We ran DFT (PBEsol) on CuFeBr₃I (P1) and found that its max. atomic spin moment m_s is 3.509 Bohr magnetons. We ran r2SCAN meta-GGA on huntite-type TbAl₃B₄O₁₂ and found that its max. atomic spin moment m_s is 5.823 Bohr magnetons. We ran BEEF-vdW on gadolinium niobate (P2/c) and found that its max. atomic spin moment m_s is 6.759 Bohr magnetons. We ran AM05 on wolframite-type nickel molybdate (remark: not the ground state) and found that its max. atomic spin moment m_s is 1.483 Bohr magnetons. In experiments on NiMoO4 (C2/m), the ordered moment is 1.62 μB (for Ni, 1.5 K, neutron powder diffraction). We ran HSE06 hybrid DFT on a neutral Sb monovacancy (next to 8 Cs and 3 Rb) in Cs₄RbKSb₂ (P6̄m2) (cell size N_atoms = 32) and found that its max. atomic spin moment m_s is 0.006 Bohr magnetons. We ran HSE06 hybrid DFT on a (100)-oriented surface of TiNbO₄ (Pmma) (thickness t = 7.8 Å) and found that its max. atomic spin moment m_s is 0.599 Bohr magnetons. When Bi₂Fe₄SO₈ (Pm) (dopants close together) is calculated with r2SCAN meta-GGA (remark: not the ground state), the max. atomic spin moment m_s is 4.019 Bohr magnetons. When a neutral Al vacancy (site 5 of 6) in GaAl3As4 (P3m1) (64-atom cell) is calculated with DFT (PBEsol), the max. atomic spin moment m_s is 0.237 Bohr magnetons. We ran SOGGA11-X on a neutral Cu vacancy in CsLiCu2Br4 (I222) (32-atom cell) and found that its max. atomic spin moment m_s is 0.727 Bohr magnetons. We ran DFT-LDA on MgVO3 (Cmcm) and found that its max. atomic spin moment m_s is 1.099 Bohr magnetons. We ran r2SCAN+rVV10 on a two-dimensional (2D) nanosheet of chromium selenide bromide (Pmmn) (1 ML) and found that its max. atomic spin moment m_s is 3.024 Bohr magnetons and its orbital magnetic moment of the most magnetic element is 0.002 Bohr magnetons. When a (101̄0)-oriented surface of Rb₂LiTiCl₆ (P3̄m1) (thickness t = 12.1 Å) is calculated with HSE06 hybrid DFT, the max. atomic spin moment m_s is 0.861 Bohr magnetons. When Ba₃Rh₂BiO₉ (P3̄m1) is calculated with DFT-LDA, the max. atomic spin moment m_s is 0.000 Bohr magnetons. When the (11-20) surface of Mn2IrN (P-6m2) (6.6 Å film) is calculated with r2SCAN meta-GGA (remark: doubtful), the max. atomic spin moment m_s is 3.531 Bohr magnetons. When a neutral Co monovacancy in CaCoMnGe₂ (I4̄m2) (cell size N_atoms = 25) is calculated with r2SCAN meta-GGA, the max. atomic spin moment m_s is 3.470 Bohr magnetons. When Mg₄Zn₁₁FeSe₈Te₈ (P3m1) is calculated with DFT (PBEsol), the max. atomic spin moment m_s is 3.138 Bohr magnetons.